Computed values

When a neutral P-on-B antisite in LaCo2BP in I4mm (25-atom cell) is calculated with DFT (r2SCAN), the mean outward shift of the defect site's first shell of neighbours is 0.049 Å and the largest shift of a host atom is 0.055 Å.

We ran DFT (PBEsol) on a (110)-oriented rock-salt lead sulfide surface (6.3-Å-thick slab) (remark: doubtful) and found that its work function is 4.27 eV. As measured, PbS (Fm-3m) has a work function of 4.8 eV.

We ran hybrid DFT (HSE06) on Al7P2AsSb4 in R3m and found that its computed widest gap near the Fermi level is 1.083 eV and its computed gap between filled and empty levels is 1.083 eV.

We ran r²SCAN+rVV10 on CoO2Rb5Te in P4/mmm, tetragonal and found that its largest spin moment on one atom is 1.766 μB.

When BCa2FN2 in Pnma, orthorhombic is calculated with hybrid DFT (HSE06), the volume is 14.0 Å³/atom. In experiments on it, the volume is 13.91 Å³/atom (diffraction).

When a V(N)^{0} center (site 5 of 8) in AlN2Sc in Pm, monoclinic (periodic cell with 32 atoms) is calculated with hybrid DFT (HSE06), the computed widest gap near the Fermi level is 2.426 eV and the computed gap between filled and empty levels is 0.000 eV.

When a V(Ba)^{0} center (site 1 of 2) in 4H-BaCrO3 (periodic cell with 40 atoms) is calculated with hybrid DFT (HSE06) (remark: not the ground state), the spin polarisation near the Fermi level is 99.64 %, the net spin moment of the cell is 14 μB and the largest spin moment on one atom is 1.802 μB.

We ran OFR2 on Ir2Si in Pnma, orthorhombic and found that its computed band gap is 0.00 eV.

We ran WC on MoNbO5 in P4/nmm, tetragonal and found that its volume is 13.9 Å³/atom.

When an ultrathin sheet of S2SnTe2W in Cm, monoclinic (3 layers thick) is calculated with DFT (r2SCAN), the computed band gap is 0.00 eV.

When a Fe(Rh) center (next to 2 Cu, 6 Mg and 6 Rh) in CuMg5Rh6 in C2/m, monoclinic (1 out of 12) is calculated with DFT-LDA (remark: doubtful: it includes the strain energy of another functional's geometry), the substitution energy is 0.96 eV.

When a neutral Fe vacancy in Ta3Fe in Pm-3n (32-atom cell, Fe-rich) is calculated with BEEF-vdW, the formation energy is 3.69 eV.

We ran DFT (PBEsol) on the (11-20) surface of SrZnOTe in P63mc (10.4 Å film) and found that its ionization energy is 4.64 eV.

When InGaS2 in P63mc is calculated with HSE06@PBE, the computed band gap is 1.86 eV.

We ran HISS on a (110)-oriented surface of TaO (tantalum monoxide) in Pm-3m, cubic (12.8-Å-thick slab) and found that its work function is 3.12 eV.

When a (001)-oriented NbNiSi surface in Pnma, orthorhombic (14.0-Å-thick slab) is calculated with PET-OMat-S (machine-learned potential), the surface energy is 2.54 J/m2.

When the (001) surface of Nb4CrN5 in I4/m (8.6 Å film) is calculated with DFT (r2SCAN), the net magnetic moment is 0.32 μB/atom.

We ran r²SCAN+D3(BJ)-ATM on a Pt(Au) center in AlAuTa2 in Immm, orthorhombic (1 out of 9) and found that its density of states within about 0.4 eV of the Fermi level is 0.560 states/eV per atom.

We ran DFT (PBEsol) on a (010)-oriented AlGaSSe2 surface in Cc, monoclinic (23.0-Å-thick slab) and found that its ionization energy is 5.92 eV.

When Co3ScTi2 in P4/mmm, tetragonal is calculated with DFT (r2SCAN), the formation energy is -0.42 eV/atom.

When a vanadium-for-Ni substitution in L10 FeNi in P4/mmm, tetragonal (x_V = 25%) is calculated with r²SCAN+rVV10 (remark: doubtful), the density of states within about 0.4 eV of the Fermi level is 0.712 states/eV per atom, the spin polarisation near the Fermi level is -60.91 %, the net spin moment of the cell is 10.23 μB and the largest spin moment on one atom is 2.749 μB.

When CaMgP2Se6 in R3, rhombohedral is calculated with r²SCAN+rVV10, the mean electron effective mass is 0.70 m_e.

When a V(Rb)^{0} center in KRbS4Sb2 in C2, monoclinic (periodic cell with 32 atoms) is calculated with DFT (PBEsol), the mean outward shift of the defect site's first shell of neighbours is 0.018 Å and the largest shift of a host atom is 0.212 Å.

We ran hybrid DFT (HSE06) on a V(F)^{0} center (site 4 of 4) in F13KSb4 in I-4, tetragonal (periodic cell with 36 atoms) and found that its computed widest gap near the Fermi level is 2.342 eV, its computed gap between filled and empty levels is 2.342 eV, its net spin moment of the cell is 1 μB and its largest spin moment on one atom is 0.160 μB.

We ran LAK on a (101)-oriented BrCl2RbSr surface in P4/mbm, tetragonal (9.4-Å-thick slab) and found that its ionization energy is 7.02 eV.

We ran DFT (r2SCAN) on a Ge(Ga) center in As4B2GaIn in P1, triclinic (1 out of 4) and found that its lattice constant a is 3.709 Å, its lattice constant b is 6.426 Å, its lattice constant c is 6.765 Å, its mean distance from the doped site to its 4 nearest neighbours is 2.508 Å and its change in volume per atom is 0.438 %.

When a Pt(Ga)^{0} center (8-fold site) in Ga3La2Pt4Sc in P-4m2, tetragonal (periodic cell with 30 atoms) is calculated with DFT (PBEsol), the density of states within about 0.4 eV of the Fermi level is 0.670 states/eV per atom.

We ran DFT (r2SCAN) on the (100) surface of RbCaCl3 in P4/mbm (3.7 Å film) and found that its computed smallest direct gap is 5.048 eV.

We ran DFT (r2SCAN) on Ir substituting for Al in wurtzite AlN in P63mc (1 in 24) and found that its lattice constant a is 3.130 Å, its lattice constant c is 4.956 Å, its mean distance from the doped site to its 4 nearest neighbours is 2.083 Å and its change in volume per atom is 1.052 %.

We ran DFT (r2SCAN) on a V(Au)^{0} center in AuBiMg2Pd4 in R-3m, rhombohedral (periodic cell with 32 atoms) and found that its mean outward shift of the defect site's first shell of neighbours is -0.066 Å and its largest shift of a host atom is 0.182 Å.

When a (100)-oriented Ag2Au8Cr surface in P-1, triclinic (9.8-Å-thick slab) is calculated with rMS-RPBEl (remark: not the ground state; doubtful: it includes the strain energy of another functional's geometry), the surface energy is 0.98 J/m2.

We ran r²SCAN+rVV10 on a Hf(Y) center in PPtY in P-6m2, hexagonal (1 out of 12) (remark: doubtful: it includes the strain energy of another functional's geometry) and found that its substitution energy is 1.37 eV.